Formula  Space group  System  observed  Functional  Result
Hf3ZrO8  Pmm2  N substituting for O (site 2 of 6), 1 in 16  -  PBE  calculated largest eigenvalue gap in the neighborhood of the Fermi level 2.950 eV; calculated highest occupied to lowest unoccupied eigenvalue gap 0.435 eV
lithium hydrogen sulfide  Pmc2_1, orthorhombic  S-site Br (site 1 of 2), 1-in-8 replacement  -  PBEsol  calculated largest eigenvalue gap in the neighborhood of the Fermi level 1.365 eV; calculated highest occupied to lowest unoccupied eigenvalue gap 1.365 eV
InGa2Al3As2P4  P1, triclinic  neutral Ga on the Al site (site 2 of 3), 36-atom simulation cell  -  r2SCAN+D4  calculated largest eigenvalue gap in the neighborhood of the Fermi level 1.710 eV; calculated highest occupied to lowest unoccupied eigenvalue gap 1.710 eV
tetragonal germanium oxide  -  O-site N, 1-in-16 replacement  undoped GeO2 (rutile, P42/mnm): band gap = 4.6 eV  TPSS  calculated largest eigenvalue gap in the neighborhood of the Fermi level 1.159 eV; calculated highest occupied to lowest unoccupied eigenvalue gap 1.159 eV
trilithium arsenide  P6/mmm, hexagonal  -  -  r2SCAN  calculated largest eigenvalue gap in the neighborhood of the Fermi level 1.276 eV; calculated highest occupied to lowest unoccupied eigenvalue gap 1.276 eV
ordered Sn0.5Ge0.5S2  P3m1, trigonal  -  -  optB86b-vdW  calculated largest eigenvalue gap in the neighborhood of the Fermi level 0.612 eV; calculated highest occupied to lowest unoccupied eigenvalue gap 0.612 eV
GaAl5P5As  Cm, monoclinic  P-site S (site 1 of 5), 6.67% S-doped  -  LDA  calculated largest eigenvalue gap in the neighborhood of the Fermi level 1.439 eV; calculated highest occupied to lowest unoccupied eigenvalue gap 0.000 eV
La3YO6  Pm, monoclinic  -  -  optB88-vdW  calculated largest eigenvalue gap in the neighborhood of the Fermi level 3.803 eV; calculated highest occupied to lowest unoccupied eigenvalue gap 3.803 eV
sinoite (disilicon dinitride oxide)  -  -  -  WC  calculated largest eigenvalue gap in the neighborhood of the Fermi level 5.009 eV; calculated highest occupied to lowest unoccupied eigenvalue gap 5.009 eV
ordered CdS0.75Se0.25  P3m1, trigonal  -  -  HSE06  calculated largest eigenvalue gap in the neighborhood of the Fermi level 1.802 eV; calculated highest occupied to lowest unoccupied eigenvalue gap 1.802 eV
Sb4S3Se3  Pm  neutral Se vacancy (site 6 of 6), 40-atom cell  Sb4S3Se3 (alloy, Pnma): band gap = 1.33 eV (nanostructure, optical absorption)  PBE+D3(BJ)  calculated largest eigenvalue gap in the neighborhood of the Fermi level 0.394 eV; calculated highest occupied to lowest unoccupied eigenvalue gap 0.394 eV
wurtzite AlN  P63mc  under -0.5% of biaxial strain in the (0001) plane  unstrained AlN (wurtzite, P63mc): band gap = 6.2 eV (300 K, direct)  HSE06  calculated largest eigenvalue gap in the neighborhood of the Fermi level 5.663 eV; calculated highest occupied to lowest unoccupied eigenvalue gap 5.663 eV
WMo3Se6Te2  P3m1, trigonal  neutral W on the Mo site (site 1 of 3), 36-atom simulation cell  -  HSE06@PBE  calculated largest eigenvalue gap in the neighborhood of the Fermi level 0.859 eV; calculated highest occupied to lowest unoccupied eigenvalue gap 0.859 eV
kalsilite (KAlSiO4)  P6_3, hexagonal  neutral Al self-interstitial, 42-atom simulation cell  -  HSE06@PBE  calculated largest eigenvalue gap in the neighborhood of the Fermi level 2.548 eV; calculated highest occupied to lowest unoccupied eigenvalue gap 2.276 eV; net spin magnetization integrated over the cell 1 μ_B; maximum atom-resolved spin moment 0.261 μ_B
LaYNb2O8  C2, monoclinic  -  -  HSE06@PBE  calculated largest eigenvalue gap in the neighborhood of the Fermi level 5.714 eV; calculated highest occupied to lowest unoccupied eigenvalue gap 5.714 eV
InAlP2  Pmc21  neutral Al vacancy, 32-atom cell  In0.5Al0.5P (zincblende random alloy, F-43m): smallest direct gap = 2.6 eV (film, low-temperature optical absorption)  PBE  calculated largest eigenvalue gap in the neighborhood of the Fermi level 1.282 eV; calculated highest occupied to lowest unoccupied eigenvalue gap 0.000 eV